DFT-LDA gives TiMoSTe3 in #156 (-0.75% uniaxial strain along [0001]) a volume per atom of 23.2 Å³ per atom.
DFT (PBE) gives a 2D form of TiSeTe (+2% uniaxial strain along a shortest lattice vector) a density of states within about 0.2 eV of the Fermi energy of 0.406 states/eV per atom, an energy relative to the unstrained structure of 1.917 meV atom⁻¹ and an in-plane uniaxial stress (+ tensile, − compressive) of 0.921 N/m.
GLLB-SC gives Cd2ZnS2Se in #44 (+3% uniaxial strain along [100], other dimensions held) a computed lowest direct band-gap energy E_dir of 2.198 eV.
HSE06@PBE predicts that a sheet of HfZrS2Se2 (-1% biaxial strain in its plane) has an electron affinity (EA) of 4.90 eV.
PBE+D3(BJ) gives indium telluride (InTe) in #194 (+1.5% uniaxial strain along [11-20]) a mean ε_trans of -0.378 %.
DFT (PBE) predicts that ErTb2CoGe2 in Pnma has a cell parameter a of 11.52 Å, a unit-cell edge length b of 4.127 Å and a unit-cell parameter c of 11.19 Å.
DFT (PBEsol) gives a 2D form of Mn4Se3Te (+0.75% uniaxial strain along a shortest lattice vector) a density of states within about 0.2 eV of the Fermi energy of 0.491 states/eV per atom, an electron spin polarization in an energy window around EF of 37.96 %, a largest atomic spin magnetic moment of 1.572 Bohr magnetons, an energy relative to the unstrained structure of 0.068 meV atom⁻¹ and an in-plane uniaxial stress (+ tensile, − compressive) of 0.172 N/m.
DFT (PBE) gives intermetallic SrGa2Al2 in #44 a heat of formation of -0.33 eV atom⁻¹.
r2SCAN meta-GGA predicts that cubic In2Ge2O7 (+2% biaxial strain in the (001) plane) (remark: doubtful) has a directional harmonic mean hole mass ⟨1/mh*⟩⁻¹ of 1.743 m0.
DFT (PBE) predicts that Al6AsP2Sb3 in #8 (-1.6% uniaxial strain along [001]) has a conduction-band effective mass of 0.13 m0.
DFT (PBE) gives hafnium germanide (Hf2Ge) in #140 (+1% biaxial strain in the (001) plane) a computed VBM–CBM gap of 0.00 eV. Experiment gives unstrained Hf2Ge (I4/mcm) a band gap of 0 eV (metallic, no gap).
GFN1-xTB (tight binding) gives titanium oxide (TiO2) in #152 (+0.75% uniaxial strain along [0001]) an energy relative to the unstrained structure of 0.135 meV atom⁻¹ and a uniaxial stress (+ tensile, − compressive) of 0.329 GPa.
DFT-LDA gives Hf2Ru2AsP in P-6 a density of states within about 0.4 eV of the Fermi energy of 0.475 states/eV per atom.
vdW-DF-cx predicts that barium zirconium oxide (BaZrO3) in #140 has a computed VBM–CBM gap of 3.28 eV. Measurements on BaZrO3 (cubic perovskite, Pm-3m) find a band gap of 5.3 eV.
revPBE gives hafnium zirconium vanadium nitride (HfZrVN3) in #164 (remark: doubtful: it includes the strain energy of another functional's geometry) a heat of formation of -1.28 eV atom⁻¹.
PBE+D3 gives perovskite KZnF3 (-2% uniaxial strain along [001]) (remark: doubtful) a directional harmonic mean hole mass ⟨1/mh*⟩⁻¹ of 1.103 m0.
LAK predicts that zirconium titanium silicide (ZrTi3Si8) in #38 (+0.8% uniaxial strain along [010]) has a density of states within about 0.4 eV of the Fermi energy of 0.261 states/eV per atom.
PBE+D3(BJ) predicts that Se in #152 (+3% biaxial strain in the (0001) plane, other dimensions held) (remark: without LO-TO splitting) has a highest-frequency Γ mode without LO–TO splitting of 205 cm⁻¹. Experimentally, unstrained Se (trigonal, P3121) has a highest zone-centre phonon of 29.5 meV, or 238 cm⁻¹ (A1 mode, Raman).
DFT (PBE) predicts that BaNiO3-type BaZrSe3 (at 1 GPa) has a volumetric change of -2.773 %.
MACE-MPA-0 (machine-learned potential) predicts that InGa3Al2P6 in Cm has a minimum optical phonon frequency ω_min at the Γ point (imaginary modes negative) of 64.08 cm⁻¹.
revPBE predicts that magnesium zinc oxide (MgZnO2) in #166 (-2.4% biaxial strain in the (0001) plane, other dimensions held) has an energy relative to the unstrained structure of 14.33 meV atom⁻¹ and an average in-plane stress (σxx + σyy)/2 (tensile > 0) of -9.910 GPa.
DFT (PBEsol) gives barium strontium zirconium oxide (BaSrZr2O6) in #25 (at 3 GPa) a volume per atom of 14.1 Å³ per atom.
DFT-LDA gives lanthanum iridium silicide (LaIrSi3) in #107 (-2% biaxial strain in the (001) plane) a density of states within about 0.2 eV of the Fermi energy of 0.309 states/eV per atom, an energy relative to the unstrained structure of 10.81 meV atom⁻¹ and an average in-plane stress (σxx + σyy)/2 (tensile > 0) of -5.020 GPa.
HSE03 predicts that barium calcium titanium oxide (BaCaTi2O6) in #99 has a computed VBM–CBM gap of 3.31 eV.
r2SCAN meta-GGA gives a 2D form of indium gallium selenide (InGaSe2) a directional harmonic mean hole mass ⟨1/mh*⟩⁻¹ of 3.398 m0.
MACE-MPA-0 (machine-learned potential) predicts that intermetallic LiBaBi in #187 has a heat of formation of -0.79 eV atom⁻¹.
DFT (PBE) gives copper indium gallium oxide (Cu2InGaO4) in #164 (+2% uniaxial strain along [0001]) (remark: doubtful: the gap is so narrow that the bands may be inverted) a conduction-band effective mass of 0.43 m0.
DFT (PBE) gives MoSi2-type OsAl2 (-0.8% biaxial strain in the (001) plane) a cell parameter a of 3.158 Å, a unit-cell parameter c of 8.382 Å, a density of 9.699 g/cc, a mean NN distance of 2.611 Å, a minimum first-shell distance around Os of 2.611 Å and a largest Os–ligand distance in the first coordination shell of 3.158 Å. Experimentally, unstrained OsAl2 (I4/mmm) has a = 3.162, c = 8.302 Å.
DFT (PBE) gives intermetallic LaAu in #63 a density of states within about 0.2 eV of the Fermi energy of 0.758 states/eV per atom and a mean Fermi velocity ⟨vF⟩ of 4.278 10⁵ m/s.
r2SCAN meta-GGA predicts that cobalt nickel silicide (Co2NiSi6) in #139 has a volume per atom of 12.6 Å³ per atom.
PET-OMAD-S (machine-learned potential) predicts that SnGe2SeTe2 in P3m1 has a volume per atom of 26.3 Å³ per atom.
DFT (PBE) predicts that tantalum titanium carbide (TaTi4C5) in #139 (-0.8% biaxial strain in the (100) plane) has a volume per atom of 10.3 Å³ per atom.